First-principles data

Calculations on PtRh2Zn (Cmmm) with vdW-DF2 yield an atomic volume of 15.9 Å³/atom.

Calculations on Mo3 N5 Nb2 (P-6m2, no. 187) (on the lattice of W2Mo3N5) with HSE06 hybrid DFT yield a DOS within ~0.2 eV of EF of 0.306 states/eV per atom.

Calculations on MoAl2 (Pmmn) with DFT (PBEsol) yield an atomic volume of 15.2 Å³/atom.

Calculations on Al1 Cu1 Hg2 S4 (I-4, no. 82) with AM05 yield a computed lowest direct band-gap energy E_dir of 0.193 eV.

With HSE06 hybrid DFT, we obtain for cubic antiperovskite Sr3GeO (Pm-3m) (on the lattice of Sr3SnO) a computed VBM–CBM gap of 0.37 eV.

With r2SCAN meta-GGA, we obtain for Cd3 S2 Te3 Zn2 (Imm2, no. 44) an atomic volume of 28.3 Å³/atom.

With BLYP+D3, we obtain for Bi1 Lu1 O6 Sr2 (Fm-3m, no. 225) a maximum phonon frequency at Γ (simulation cell) of 699.4 1/cm.

With r²SCAN+rVV10, we obtain for Al2 C1 N1 O1 Sc1 (R-3m, no. 166) (-3% uniaxial strain along [11-20]) a strain energy of 11.20 meV/atom and a σ_uniaxial (tensile > 0) of -10.46 GPa.

Calculations on Cd1 Pb1 Se4 Sn2 (P2/m, no. 10) (+1.5% uniaxial strain along [100]) with GAM yield a frequency of the lowest Γ-point optical mode (negative values denote imaginary frequencies) of -63.88 1/cm.

Calculations on S1 Ti2 Y1 (R3m, no. 160) with DFT (PBEsol) (remark: without LO-TO splitting) yield a highest optical phonon frequency at Γ of 422 1/cm.

With DFT (PBEsol), we obtain for Al3 Bi3 Cd2 Te3 Zn1 (Cm, no. 8) a frequency of the lowest Γ-point optical mode (negative values denote imaginary frequencies) of 31.36 1/cm.

With DFT-LDA, we obtain for Co1 Ga1 Hf1 Ru1 (F-43m, no. 216) a DOS within ~0.2 eV of EF of 0.124 states/eV per atom.

With MS2, we obtain for Al1 As1 Ga2 S1 Se2 (Cm, no. 8) a formation energy per atom of -0.67 eV/atom.

Calculations on Cd1 Na2 O4 Ti1 (I-4, no. 82) with r2SCAN meta-GGA yield a low-frequency dielectric constant of 6.7.

Calculations on Pt2 Y1 Zn1 (P4/mmm, no. 123) with HSE06 hybrid DFT yield a DOS within ~0.2 eV of EF of 0.367 states/eV per atom, an average vF of 7.270 10⁵ m/s, a Voigt–Reuss–Hill shear modulus of 35.78 GPa, an E_VRH of 98.68 GPa, a C11 of 172.4 GPa and a C12 of 107.7 GPa.

Calculations on Ir1 La1 Pt1 (P-6m2, no. 187) (on the lattice of LaIrNi) with DFT (PBEsol) (remark: doubtful) yield an electrical resistivity at 300 K of 43.5 micro-ohm cm.

Calculations on AlScZr2 (Pmm2) with optB88-vdW yield a DOS within ~0.2 eV of EF of 1.228 states/eV per atom and an average vF of 2.306 10⁵ m/s.

Calculations on Be1 N1 Na1 (Cmce, no. 64) with PET-OMat-S (machine-learned potential) yield a Voigt–Reuss–Hill shear modulus of 33.12 GPa, an E_VRH of 85.92 GPa, a Poisson's ratio from the Hill-averaged bulk and shear moduli of 0.297, a longitudinal acoustic velocity (polycrystalline average) of 7.094 km/s, an aggregate shear-wave velocity VS of 3.811 km/s and a Debye temperature from elastic constants of 566.8 K.

Calculations on ScNi4Ag (F-43m) with r2SCAN meta-GGA (remark: without LO-TO splitting) yield a highest optical phonon frequency at Γ of 353 1/cm.

Calculations on Al2 C2 Ti3 V1 (P3m1, no. 156) with DFT (PBEsol) yield a frequency of the lowest Γ-point optical mode (negative values denote imaginary frequencies) of 102.1 1/cm.

Calculations on Ba2MnZn2P2O2 (I4/mmm) (on the lattice of Ba2MnZn2As2O2) with DFT (PBEsol) yield a magnetization M of 0.51 μ_B/atom.

Calculations on Nb1 Rh2 (Cmcm, no. 63) (on the lattice of WRh2) with SevenNet-0 (machine-learned potential) (remark: without LO-TO splitting) yield a highest optical phonon frequency at Γ of 216 1/cm.

With PET-OMat-S (machine-learned potential), we obtain for Ga2 N1 Sb1 (Pmc21, no. 26) an atomic volume of 19.3 Å³/atom.

With HSE06 hybrid DFT, we obtain for Al4P2AsSb (Amm2) a computed lowest direct band-gap energy E_dir of 1.266 eV.

With BEEF-vdW, we obtain for Mg7 O8 Sr1 (P3m1, no. 156) a computed VBM–CBM gap of 2.97 eV.

As measured, unstrained Cu2ZnSiTe4 (stannite, I-42m) has a band gap of 1.47 eV (300 K, direct). With HSE06 hybrid DFT, we obtain for stannite Cu2ZnSiTe4 (I-42m) (+1.5% uniaxial strain along [110]) a computed VBM–CBM gap of 0.99 eV.

With rev-vdW-DF2, we obtain for Cd1 Ga1 Sr1 Zn2 (I4mm, no. 107) a DOS within ~0.2 eV of EF of 0.448 states/eV per atom.

Calculations on Ag3 Al2 Cd3 (P-62m, no. 189) with DFT (PBEsol) (remark: without LO-TO splitting) yield a highest optical phonon frequency at Γ of 259 1/cm.

Calculations on Sr2Se3 (I41md) with BLYP yield an atomic volume of 31.0 Å³/atom.

With HSE06 hybrid DFT, we obtain for ThCr2Si2-type LaNi2As2 (+1.5% biaxial strain in the (001) plane) a computed VBM–CBM gap of 0.00 eV.

Calculations on Pb1 Sn4 Te5 (I4, no. 79) with DFT (PBEsol) yield a Voigt–Reuss–Hill shear modulus of 29.27 GPa, an E_VRH of 72.50 GPa, a C11 of 116.0 GPa, a C12 of 20.55 GPa, a C13 of 2.43 GPa and a C33 of 132.8 GPa.

Experimentally, WS2 (P63/mmc) has a highest zone-centre phonon of 438 cm⁻¹ (at 300 K, by infrared reflectance, on a pressed pellet). With r²SCAN+D3(BJ), we obtain for tungstenite (tungsten disulphide) (P63/mmc, no. 194) (-2% biaxial strain in the (0001) plane) (remark: without LO-TO splitting) a highest optical phonon frequency at Γ of 453 1/cm.